Simulation summary

compound, symmetry, system, method, remark, result, experiment
orthorhombic MgZn3O4 (magnesium zinc oxide), Cmmm, "point defect Sn_{Zn} (site 2 of 2), substituted fraction x = 1/12", RS-DDH, -, calculated largest energy gap near the Fermi level 1.942 eV; calculated energy separation between the highest filled and lowest empty states 1.942 eV, "Mg0.25Zn0.75O (alloy, wurtzite, P63mc): band gap = 3.8 eV (film, 300 K, optical absorption)"
tetragonal Zr4Ta3Nb4VN4, I4mm, -, DFT (PBEsol), -, mean atomic volume 15 Å^3/atom, -
cubic Mn-Ru-Ni-Ga compound MnRuNiGa, F-43m, -, hybrid DFT (HSE06), -, mean atomic volume 13 Å^3/atom, -
monoclinic Co-Pt-Ni compound CoPt2Ni3, Cm, -, DFT (PBEsol), -, longitudinal wave velocity of the polycrystalline aggregate 5.267 km/s; isotropic aggregate V_S 2.808 km/s; θ_D from elastic constants 405.7 K, -
trigonal VPt3Te8 (vanadium platinum telluride), P-3m1, "point defect Hf_{Pt} (site 2 of 2), substituted fraction x = 1/9", PET-OMat-S (machine-learned potential), doubtful: it includes the strain energy of another functional's geometry, substitution energy -0.1 eV, -
monoclinic Sc6InS4 (scandium indium sulfide), P2_1/m, "point defect In_{i}^{0}, 44 atoms/cell", BEEF-vdW, -, electronic density of states near the Fermi level (within about 0.4 eV) 0.610 states/eV per atom, -
CaBi, -, "(10-10) film, about 13 Å thick", DFT (r2SCAN), -, calculated VBM–CBM gap 0.0 eV, -
orthorhombic Ba2MgP2 (barium magnesium phosphide), Ibam, "point defect Li_{i}^{0}, 30-atom simulation cell, with respect to the elemental phases", DFT (LDA), doubtful: it includes the strain energy of another functional's geometry, ΔE_f 0.1 eV, -
orthorhombic Sr-Mg-Ga compound SrMg4Ga2(100) surface, Cmmm, 11.3 Å thick film, MS0, doubtful: it includes the strain energy of another functional's geometry, surface energy σ 0.9 J m⁻², -
orthorhombic PuOsB4 (plutonium osmium boride), Cmmm, "point defect v_{Pu}^{0}, 24-atom simulation cell, with respect to the elemental phases", MACE-MPA-0 (machine-learned potential), not the ground state, ΔE_f 4.8 eV, -
tetragonal Sc-Pd-Ag compound ScPd2Ag, P4/mmm, "point defect Cu_{Ag}, substituted fraction x = 1/8", DFT (r2SCAN), -, unit cell dimension a 4.122 Å; unit-cell parameter c 3.787 Å; average of the 12 shortest interatomic distances from the doping site 2.794 Å; relative change in volume per atom -0.956 %, -
Mo2BC, Cmcm, "(100) surface, 7.7 Å film", hybrid DFT (HSE06), -, calculated VBM–CBM gap 0.0 eV, "bulk Mo2BC (Cmcm): band gap = 0 eV (a metal, no gap)"
zircon-type HoAsO4, -, -, HSEsol, -, net magnetic moment μ 0.7 Bohr magnetons per atom, -
tetragonal Rh-Cu compound RhCu3(100) surface, I4/mmm, 3.7 Å thick film, vdW-DF3-opt1, doubtful: it includes the strain energy of another functional's geometry, surface energy σ 2.1 J m⁻², -
Hf4GaSnN2, P-6m2, -, DFT (PBEsol), -, calculated VBM–CBM gap 0.0 eV, -
Ta2W3, P4/mmm, -, DFT (r2SCAN), -, unit cell dimension a 3.213 Å; unit-cell parameter c 16.09 Å; density 18.26 g/cm^3; ⟨d_NN⟩ 2.776 Å; smallest interatomic separation 2.753 Å, -
SnGeO4, Cmmm, "Fe substituting for Ge, 1 in 8", sX-LDA, doubtful, calculated largest energy gap near the Fermi level 1.288 eV, -
tetragonal Fe-Ir compound Fe7Ir, P4/mmm, "point defect Ru_{Ir}, substituted fraction x = 1/4", TM, -, electronic density of states near the Fermi level (within about 0.4 eV) 0.813 states/eV per atom; spin polarisation of the electronic states near the Fermi level 25.42 %; net spin magnetisation per cell 70.53 Bohr magnetons; largest local magnetic moment (spin contribution) 2.497 Bohr magnetons, -
orthorhombic SrO2 (strontium oxide), Cmcm, "(100) face, 12.9 Å thick film", DFT (r2SCAN), -, ionization potential 4.3 eV, -
orthorhombic La4Ag3AuSi4 (lanthanum silver gold silicide), Imm2, -, PET-OMAD-S (machine-learned potential), -, maximum phonon frequency at Γ (simulation cell) 279.4 cm⁻¹, -
NaCl-type HfC, -, "point defect Re_{Hf}, substituted fraction x = 1/16", vdW-DF-C09, -, electronic density of states near the Fermi level (within about 0.4 eV) 0.270 states/eV per atom, -
trigonal Ru-Cu-Al compound RuCu2Al6(11-20) surface, P-3m1, 8.1 Å thick film, r²SCAN+SOC, -, workfunction 4.5 eV, -
monoclinic PdNb2S6 (palladium niobium sulfide), C2/m, -, r²SCAN+D3(BJ), -, electronic density of states near the Fermi level (within about 0.4 eV) 0.135 states/eV per atom, -
tetragonal Mg-Ga-Sn compound Mg14GaSn, P4/mmm, "point defect Ga_{i}^{0}, 32 atoms/cell", DFT (PBEsol), -, electronic density of states near the Fermi level (within about 0.4 eV) 0.396 states/eV per atom, -
tetragonal Y-Ag-Cu compound YAgCu(110) surface, I4mm, 5.0 Å thick film, DFT (r2SCAN), -, electronic density of states near the Fermi level (within about 0.2 eV) 0.778 states/eV per atom, -
Sr4Mg3, Cmmm, "Ag substituting for Mg, 1 in 12", DFT (PBEsol), -, electronic density of states near the Fermi level (within about 0.4 eV) 1.056 states/eV per atom, -
Mg5Au6Ga, C2/m, "neutral Mg vacancy (next to 8 Au and 6 Mg), 24-atom cell, from the pure elements", DFT (r2SCAN), doubtful, ΔE_f 1.6 eV, -
β′-Mg9Si5, -, "point defect Bi_{Si} (site 3 of 3), substituted fraction x = 1/10", rMS-RPBEl, -, electronic density of states near the Fermi level (within about 0.4 eV) 0.221 states/eV per atom, -
tetragonal Hf3Zr2C5 (hafnium zirconium carbide), I4/mmm, "(110) face, 4.6 Å thick film", HISS, doubtful: it includes the strain energy of another functional's geometry, surface energy σ 1.9 J m⁻², -
tetragonal HfV2WO10 (hafnium vanadium tungsten oxide), P4, "point defect Va_{V}^{0}, 28 atoms/cell", hybrid DFT (HSE06), -, calculated largest energy gap near the Fermi level 2.480 eV; calculated energy separation between the highest filled and lowest empty states 0.066 eV; net spin magnetisation per cell 1 Bohr magnetons; largest local magnetic moment (spin contribution) 0.205 Bohr magnetons, -
6R-TaS2, R3m, "point defect Sn_{Ta} (site 2 of 2), substituted fraction x = 1/8", DFT (r2SCAN), doubtful: it includes the strain energy of another functional's geometry, substitution energy 4.2 eV, -
orthorhombic FeB4 (iron boride), Pnnm, "point defect Ni_{Fe}, substituted fraction x = 1/8", DFT (PBEsol), -, electronic density of states near the Fermi level (within about 0.4 eV) 0.353 states/eV per atom, -